DFT results

compound; space group; system; functional; remark; result; experiment
Sr3Ti2HfO9; P-3m1; -; HSE06; -; computed smallest direct gap 4.049 eV; -
Ti2ZnGa; P4/mmm; -; PBEsol; -; volume per atom 14.9 A^3/atom; -
CoAsO4; C2/m; pressure: 4 GPa; LDA; -; computed bandgap energy 0.96 eV; -
Mn2SnS4; Cmmm; strained +1.5% in shear between [010] and [100]; OFR2; -; maximum atom-resolved spin moment 4.289 μB; -
CaMgRh2O2; Fmmm; -; HSE06; without LO-TO splitting; highest Γ-point phonon frequency 710 cm⁻¹; -
barium disulfide; I4/mcm; -; PBEsol; -; lowest optical-branch frequency at the BZ center (negative for an imaginary mode) -41.89 cm⁻¹; -
HfIr3; Pm-3m; -; PET-OMat-S (machine-learned potential); -; lowest optical-branch frequency at the BZ center (negative for an imaginary mode) 123.6 cm⁻¹; -
KCuO; I4/mmm; -; PBEsol; -; volume per atom 19.4 A^3/atom; volume = 19.82 Å³/atom (diffraction)
PdP2O6; Pmna; -; r2SCANh; -; volume per atom 13.6 A^3/atom; volume = 13.41 Å³/atom (diffraction)
BaHfAs2O8; C2/m; -; PBEsol; -; bulk modulus B0 51 GPa; -
lead hafnium oxide; R3m; ε_biax = -1.5% in the (0001) plane; r2SCAN; -; computed bandgap energy 3.49 eV; unstrained PbHfO3 (perovskite, Pbam): band gap = 3.4 eV (optical measurement)
TiSi3C4; Amm2; uniaxial strain ∥ [010]: +0.75%; r2SCAN; -; volume per atom 11.1 A^3/atom; -
RbK2F3; Immm; -; PBEsol; -; computed smallest direct gap 5.145 eV; -
AlAgCu2; P2/m; fixed NiAgCu2 cell; BLYP; -; "density of electronic states g(E) within roughly 0.2 eV on either side of the Fermi level 0.284 states/eV per atom; ⟨vF⟩ 9.388 10⁵ m/s"; -
Al2Cu2S2TeSe; Cm; -; HSE06; without LO-TO splitting; highest Γ-point phonon frequency 394 cm⁻¹; -
CuCo5; P-62m; -; AM05; -; "density of electronic states g(E) within roughly 0.2 eV on either side of the Fermi level 0.784 states/eV per atom; spin polarization near EF -58.64 %; maximum atom-resolved spin moment 1.598 μB"; -
Ta2Ge; I4/mmm; -; LDA; -; formation energy from the elements -0.18 eV per atom; -
RuN2; Pnnm; at 6 GPa; r2SCAN-L; -; volume per atom 8.9 A^3/atom; -
MgAl2SnO6; R3; -; DD-r2SCANH+SOC; -; computed bandgap energy 6.76 eV; -
Co5Al2; R-3m; -; HSE06; -; computed bandgap energy 0.00 eV; -
CuTl2PSe2; I-4m2; -; PBEsol; -; "density of electronic states g(E) within roughly 0.2 eV on either side of the Fermi level 0.106 states/eV per atom; arithmetic mean of the Voigt and Reuss shear moduli 20.93 GPa; aggregate Young's modulus Y (VRH) 55.81 GPa; elastic constant C11 89.87 GPa; elastic constant C12 31.20 GPa; elastic constant C13 47.30 GPa"; -
CsKCu2Cd2S4; Cmm2; -; BEEF-vdW; -; volume per atom 27.6 A^3/atom; -
Ru2ZrN; Cmmm; -; PBEsol; -; formation energy from the elements -0.29 eV per atom; -
KNaLiSb; R3m; -; PET-OMat-S (machine-learned potential); without LO-TO splitting; highest Γ-point phonon frequency 287 cm⁻¹; -